rock-salt MgSe (Fm-3m) (-1% uniaxial strain along [111]) was studied in HSE06, where its calculated band gap Eg equals 2.59 eV. Experiment gives unstrained MgSe (zincblende, F-43m) a band gap of 4.0 eV.
Pd₂AgAs (Fm3̄m) (keeping the Pd₂AgSb lattice) was studied in HISS, where its calculated band gap Eg equals 0.00 eV.
Within HSE06, ZnCdSn₂P₃Sb (P1) is found to have a calculated band gap Eg of 0.91 eV.
PtAl4Ge (P4/mmm) was studied in r2SCAN, where its calculated band gap Eg equals 0.00 eV.
Mg₄Sn₃GeP₈ (P1) was studied in r2SCAN, where its calculated band gap Eg equals 1.71 eV.
CsKZnSiTe₄ (I222) was studied in HSE06, where its calculated band gap Eg equals 1.87 eV.
CdSnO3 (R3c) was studied in TM, where its calculated band gap Eg equals 0.92 eV. Measurements on CdSnO3 (Pnma) find an optical gap of 3.0 eV (at an unstated temperature).
Zr₂Ni₂AlSb (I4̄2d) was studied in DSH, where its calculated band gap Eg equals 0.27 eV.
Within PBEsol, Bi2VSbO8 (I-4) (at 5 GPa) is found to have a calculated band gap Eg of 2.19 eV.
Within HSE06, RbTcF₆ (Fm3̄m) (+3% (110) biaxial strain, out-of-plane dimension fixed) (remark: doubtful) is found to have a calculated band gap Eg of 2.15 eV.
Within PBEsol, TlPS₂Se₂ (P1) (keeping the InPS₂Se₂ lattice) is found to have a calculated band gap Eg of 0.85 eV.
Ti₃TaGa₂C₂ (P3m1) was studied in PBEsol, where its calculated band gap Eg equals 0.00 eV.